Simulation summary

Crystal, Symmetry, Theory, Remark, Result, observed
MgIn3, Pm-3m, r2SCAN, -, plasma energy ħω_p 8.95 eV; rms band velocity at the Fermi level 15.0 ×10⁵ m/s; product of resistivity and mean free path 9.47 ×10⁻¹⁶ Ω m², -
La₂MnFe₂, "C2/m, No. 12", r2SCAN, -, PDOS(E_F) of lanthanum 5d orbitals per eV per atom of La 0.72; PDOS(E_F) of lanthanum 4f orbitals per eV per atom of La 0.087; PDOS(E_F) of manganese 3d orbitals per eV per atom of Mn 0.31; PDOS(E_F) of iron 3d orbitals per eV per atom of Fe 0.75, -
full-Heusler Rh₂MnSn, -, r2SCAN, -, avg. Bader vol. (Rh) 17.5 Å3; avg. Bader vol. (Mn) 10.7 Å3; avg. Bader vol. (Sn) 15.3 Å3, -
Co₃Ga₃Ge, "R-3m, No. 166", r2SCAN, -, density of electronic states at ε_F 0.40 per eV per atom, -
Rb₃PaO₄, "Cmmm, No. 65", r2SCAN, -, "b-axis hole mass m_h,b 1.4 mₑ; hole effective mass along the a axis 5.4 mₑ; hole effective mass along c 5.5 mₑ", -
Li₂SrGeTe₄, "I-42m, No. 121", r2SCAN+rVV10, -, m_n* parallel to the (001) plane 0.32 mₑ; conduction-band effective mass along c 0.28 mₑ, -
Tm2H4S, R-3m, HSE06, 4f levels left out, computed minimum vertical gap between the valence and conduction bands 2.10 eV, -
Ti5Te6Se2, C2/m, HSE06, -, max. abs. magnetic moment per Ti atom (within atomic spheres) 0.82 Bohr magnetons, -
MnSn₂ (manganese distannide), "Fddd, No. 70", r2SCAN, -, cell volume per atom 20.9 Å³ per atom, "MnSn2 (I4/mcm): volume 19.94 Å³/atom (157 K, diffraction)"
Ti4Rh5Ga, P4/mmm, r2SCAN, -, unscreened Drude ħω_p 4.45 eV; minimum Drude plasma frequency over polarization directions 1.24 eV; lowest plasmon excitation energy 11.61 eV; solar absorptivity of the opaque material 45 %; visible light transmittance of a 10 nm film 27 %; hyperbolic window width 0.00 eV, -
NaTmP₂O₇, "C2, No. 5", r2SCAN, -, DOS effective mass m_d* of the conduction band 0.50 mₑ; CB effective density of states at 300 K 8.8e+18 cm⁻³; E_CB2 − E_CB1 1.05 eV; hole mass 4.0 mₑ; density-of-states mass m_d* for holes 4.7 mₑ; valence-band effective DOS at 300 K 2.5e+20 cm⁻³, -
La₂MgSnC, "P4/mmm, No. 123", r2SCAN, -, unscreened Drude ħω_p 1.70 eV; lowest plasmon excitation energy 12.38 eV; solar absorptivity of the opaque material 54 %; visible light transmittance of a 10 nm film 30 %; hyperbolic window width 0.00 eV; ⟨ε_2^inter⟩ (800–2500 nm) 19, -
Fe₂CuGa, "I4/mmm, No. 139", r2SCAN, -, avg. Bader vol. (Fe) 11.7 Å3; avg. Bader vol. (Cu) 12.3 Å3; avg. Bader vol. (Ga) 13.0 Å3, -
Zn₂Ga₃Al₄, "C2/m, No. 12", r2SCAN, -, color coordinate L* 96; color coordinate a* -1; b* (CIELAB color) -1; C*_ab 1, -
CoNi₂, "Pnma, No. 62", r2SCAN, -, minimum Co–Co interatomic distance 2.39 angstrom; Co–Ni nearest-neighbor distance 2.44 angstrom; minimum Ni–Ni interatomic distance 2.44 angstrom, -
C₂₈H₃₄N₄O₄, "P-1, No. 2", HSE06, -, computed minimum vertical gap between the valence and conduction bands 3.39 eV; computed E_g (with SOC) 3.34 eV, -
Hf₂Ti₄In₃, "C2/m, No. 12", r2SCAN, -, mean net atomic charge of Hf from Bader analysis 0.49 e; mean net atomic charge of Ti from Bader analysis 0.62 e; mean net atomic charge of In from Bader analysis -1.15 e, -
TaNbRu₂Sb₂, "Pm, No. 6", r2SCAN, -, number of electrons in occupied 5s states per Sb atom 1.4; occupied Sb 5s band center relative to the valence band maximum -10.14 eV; number of electrons in occupied 5p states per Sb atom 3.4; occupied Sb 5p band center relative to the valence band maximum -3.62 eV, -
Hf₄Ni₃Al₁₆, "P4/mmm, No. 123", r2SCAN, -, hyperbolic window width 0.00 eV; ⟨ε_2^inter⟩ (800–2500 nm) 45, -
NbMn₂P₁₂, "C2/c, No. 15", HSE06, -, computed band-gap energy 0.96 eV, -
ZnCoTeO6, P-31c, r2SCAN+U, -, number of electrons in occupied 5p states per Te atom 1.2; occupied Te 5p band center relative to the valence band maximum -5.51 eV; number of electrons in occupied 2p states per O atom 5.0; occupied O 2p band center relative to the valence band maximum -2.85 eV, -
La₆AgAl₅, "Cmmm, No. 65", r2SCAN, -, number of electrons in occupied 5d states per La atom 2.3; E_F-referenced center of mass of the occupied La 5d partial DOS -1.78 eV; number of electrons in occupied 4f states per La atom 0.1; E_F-referenced center of mass of the occupied La 4f partial DOS -0.97 eV; number of electrons in occupied 4d states per Ag atom 9.7; E_F-referenced center of mass of the occupied Ag 4d partial DOS -4.81 eV, -
Pd3Cu4Au, P4/mmm, r2SCAN, -, plasma energy ħω_p 5.76 eV; rms band velocity at the Fermi level 8.34 ×10⁵ m/s; product of resistivity and mean free path 13.0 ×10⁻¹⁶ Ω m²; minimum plasma frequency 5.67 eV; ħω_p (max) 5.81 eV; resistivity × MFP along the best axis 12.4 ×10⁻¹⁶ Ω m², -
Mg₂Ir₃Si, "R-3m, No. 166", r2SCAN, -, total DOS at the Fermi energy calculated with SOC 0.81 per eV per atom; cohesive energy with SOC 5.06 eV per atom, -
ordered Zr₂.₅Ti₂.₅Ge₃, "Amm2, No. 38", r2SCAN, -, interband ε_2 at 0.5 eV 49; interband ε_2 at 0.75 eV 32; interband ε_2 at 1 eV 25; interband ε_2 at 1.25 eV 20; interband ε_2 at 1.5 eV 21; interband ε_2 at 2 eV 25, -
ScPd2Ga3, P6/mmm, r2SCAN, -, elastic stiffness constant C11 195 GPa; elastic stiffness constant C12 84.6 GPa; elastic stiffness constant C13 86.0 GPa; elastic stiffness constant C33 272 GPa; elastic stiffness constant C44 57.1 GPa, -
Sr₆Sc₂Al₄O₁₅, "C2, No. 5", HSE06, -, computed minimum vertical gap between the valence and conduction bands 5.82 eV; computed E_g (with SOC) 5.78 eV, -
CaMg₂Au₂Zn₂, "R-3m, No. 166", r2SCAN, -, hyperbolic window width 0.00 eV; ⟨ε_2^inter⟩ (800–2500 nm) 29, -
Y₄RhSn, "C2/c, No. 15", r2SCAN, -, formation energy from the elements -0.63 eV per atom, -
SrTiO₃ (strontium titanate), "P2₁/m, No. 11", r2SCAN, -, modulus of rigidity 33.8 GPa; modulus of elasticity in tension 88.4 GPa; transverse contraction ratio 0.31; density ρ 3.73 g cm⁻³; B 69.3 GPa; universal anisotropic index 1.9, "SrTiO3 (Pm-3m): Young's modulus 285 GPa, Poisson's ratio 0.23, bulk modulus 179 GPa; SrTiO3 (isometric, Pm-3m): density 5.13 g/cm³ (single crystal); SrTiO3 (perovskite, cubic, Pm-3m): shear modulus 116.78 GPa (298 K, Hill average of single-crystal constants, ultrasonic pulse)"
Ba₁₀MgMn₆O₂₄F₂, "P1, No. 1", r2SCAN+U, -, electron effective mass at 4° from the a axis 9.6 mₑ; electron effective mass along an axis tilted 6 degrees from [011] 16 mₑ, -
La₂AgAuSi₂, "P-6m2, No. 187", r2SCAN, -, unscreened Drude ħω_p 1.92 eV; minimum Drude plasma frequency over polarization directions 0.92 eV; lowest plasmon excitation energy 13.10 eV; solar absorptivity of the opaque material 51 %; visible light transmittance of a 10 nm film 36 %; hyperbolic window width 0.00 eV, -